* strontium molybdenum tungsten oxide (Sr$_2$MoWO$_8$) (space group I$\bar{4}$): PET-MAD-S 1.6 (machine-learned potential) min. optical phonon freq. at Γ (imag. as negative) 84.54 cm⁻¹
* YGa$_3$ intermetallic (space group Pm$\bar{3}$m): optB88-vdW heat of formation -0.54 eV per atom
* WMo (space group Imma), started as C2/m: revPBE DOS within ~0.2 eV of E$_F$ 0.527 states/eV per atom
* beta-quartz silica, -1.2% (10$\bar{1}$0) biaxial strain: DFT-r2SCAN cell volume per atom 13.5 Å³/atom [experiment: unstrained SiO2 (P6222): volume 13.23 Å³/atom (diffraction)]
* calcium lithium germanide (Ca$_2$LiGe) (space group F$\bar{4}$3m): DFT-PBE min. optical phonon freq. at Γ (imag. as negative) 95.64 cm⁻¹
* titanium(III) oxychloride (TiOCl), two-dimensional (2D) nanosheet, biaxially strained in plane by -2.4%: MACE-MPA-0 (machine-learned potential) strain energy per atom 9.305 meV/atom, mean normal membrane stress (tension positive) -2.844 N/m
* YAl2N3 (space group P-3m1): PET-MAD-S 1.6+D3(BJ) (machine-learned potential) (remark: without LO-TO splitting) highest optical phonon frequency at Γ 762 cm⁻¹
* CrPb intermetallic (space group P6$_3$/mmc): DFT-PBE (remark: not the ground state) cell volume per atom 23.5 Å³/atom
* PbZrO2Se (space group P4/mmm): DFT (LDA) cell volume per atom 18.1 Å³/atom
* zirconium tantalum carbide (ZrTa$_4$C$_5$) (space group R$\bar{3}$m), +1.6% [0001] uniaxial strain: DFT-r2SCAN lattice constant a 3.176 Å, unit-cell parameter c 39.73 Å, D$_{calc}$ 12.56 g/cc, mean distance to the closest neighbouring atom 2.248 Å, minimum distance from Ta to its nearest neighbors 2.231 Å, longest Ta bond length in the first coordination shell 2.255 Å
* rock-salt lead selenide (space group Fm$\bar{3}$m): DFT-r2SCAN (remark: without LO-TO splitting) highest optical phonon frequency at Γ 32 cm⁻¹ [experiment: zone-centre TO phonon 5.4 meV (far-infrared reflection)]
* lithium tantalum niobium oxide (Li$_2$TaNbO$_6$) (space group Amm2): DFT-PBE (remark: doubtful) CBM effective mass 2.68 m_0